Calculated properties

crystal; space group; system; functional; remark; result; experimental value
GaSn2Sb; I-42d; (110) surface, 4.5 Å film; HSE06; -; DOS within ~0.2 eV of E_F 0.320 states/eV per atom; -
Mo2 Nb1 S8 V1; Cm, monoclinic; neutral H interstitial, 24-atom supercell; r2SCAN+D3(BJ); -; DOS within ~0.4 eV of E_F 0.387 states/eV per atom; -
ZrTi4Fe5; P4/mmm; neutral Zr vacancy, 40-atom cell, from the pure elements; r²SCAN; doubtful; formation energy 3.3 eV; -
V3 W1 Zr2; R-3m, rhombohedral; neutral vanadium vacancy, supercell size: 24 atoms, reference: pure elements; rVV10; doubtful: it includes the strain energy of another functional's geometry; formation energy 2.5 eV; -
4Hb-TaS2; P63/mmc; Al substituting for Ta (site 1 of 2), 1 in 12; r2SCAN+D3(BJ); -; DOS within ~0.4 eV of E_F 0.474 states/eV per atom; -
Cs2 Te3; Cmc21, orthorhombic; (110)-oriented surface, 13.7 Å thin film; GGA-PBEsol; -; surface energy 0.2 J/m2; -
Cd3 Hg1 Te6 Zn2; Pm, monoclinic; Te-site P (next to 1 Cd and 3 Zn), sublattice concentration 1/12; LDA; doubtful: it includes the strain energy of another functional's geometry; substitution energy 1.1 eV; -
ordered Sr0.5Ca0.5AuZn; P-3m1, trigonal; (11-20)-oriented surface, 4.5 Å thin film; BEEF-vdW; -; electron work function 3.4 eV; -
zircon-type LaVO4; -; vanadium-site Li, sublattice concentration 1/6; r²SCAN; -; "computed largest eigenvalue gap in the neighborhood of the Fermi level 1.424 eV; computed gap between the highest occupied and lowest unoccupied levels 1.028 eV"; undoped LaVO4 (monoclinic monazite, P21/c): band gap 3.4 eV (powder, 300 K, diffuse reflectance)
CoNiSi; Pnma; (001) surface, 3.5 Å film; r²SCAN; doubtful; electron work function 4.3 eV; -
Ni4 Pd1 S8; F-43m, cubic; -; GGA-PBEsol; -; "Poisson's ratio (Hill) 0.369; longitudinal sound velocity v_l (polycrystalline) 5.026 km s⁻¹; isotropic aggregate V_S 2.290 km s⁻¹; Debye temperature derived from elastic moduli 303.6 K"; -
MnPO4; Pnma; Ti substituting for Mn, 25% Ti; WC; not the ground state; "net spin magnetization integrated over the cell 13 Bohr magnetons; largest single-site spin moment (m_max) 4.292 Bohr magnetons"; -